DFT results

crystal, space group, system, experiment, functional, result
BiSb3Te6, -, sheet, -, LDA, theoretical band gap 0.64 eV
Au2Zr, I4/mmm, -, -, WC, density of states within about 0.2 eV of the Fermi level 0.545 states/eV per atom; mean Fermi velocity 2.495 10⁵ m/s
rocksalt lanthanum mononitride, Fm-3m, -, "bulk modulus 135 GPa (rocksalt (B1), powder, 300 K, high-pressure XRD)", PBE, bulk modulus 123 GPa
Mg3PbS2Se2, Cmmm, -, -, RPBE, volume 22.5 Å³/atom
HfTiSr2O6, Amm2, "+2% biaxial strain in (001), no Poisson relaxation", -, PBE, "energy relative to the unstrained cell 10.85 meV/atom; mean in-plane stress, positive in tension 6.493 GPa"
ZnGeBr6, -, free-standing 2D crystal, -, LDA, mean in-plane Young's modulus of the sheet 25.99 N/m
y-YPS, -, -, -, PBEsol, formation energy -3.33 eV/atom
Bi3AsSe3Te3, -, sheet, -, LDA, theoretical band gap 0.55 eV